Calculated properties

WFe3B2 (space group P6/mmm) was studied in DFT (PBE), where its computed band-gap energy equals 0.00 eV.

LuBiO2Se (space group Cmcm) was studied in HSE06 hybrid DFT, where its computed band-gap energy equals 2.08 eV.

Within HSE06 hybrid DFT, Ge2SbTe2 (space group R3m) is found to have a computed band-gap energy of 0.35 eV.

Within HSE06 hybrid DFT, Zn2GaAlTe4 (space group Ama2) is found to have a computed band-gap energy of 2.41 eV.

Within HSE06 hybrid DFT, (PI4)(PO2I2) (space group P1) is found to have a computed band-gap energy of 1.98 eV.

Within r2SCAN meta-GGA, Pa4VSeS4 (space group R3m) is found to have a computed band-gap energy of 0.00 eV.

CuHgSeCl (space group Pbam) was studied in HSE06 hybrid DFT, where its computed band-gap energy equals 1.59 eV.

LaO2H (space group I4/mcm) was studied in HSE06 hybrid DFT, where its computed band-gap energy equals 2.94 eV.

Within r²SCAN+U, FeSbOF6 (space group C2) is found to have a computed band-gap energy of 3.08 eV.

When BiB3O6 (C2) is measured, the band gap is 4.55 eV (single crystal). BiB3O6 (space group C2) was studied in HSE06 hybrid DFT, where its computed band-gap energy equals 5.18 eV.

Within HSE06 hybrid DFT, Ni3O4 (space group Cmmm) is found to have a computed band-gap energy of 2.30 eV.

Na2UF6 (space group P4/nmm) was studied in r²SCAN+U, where its computed band-gap energy equals 1.79 eV.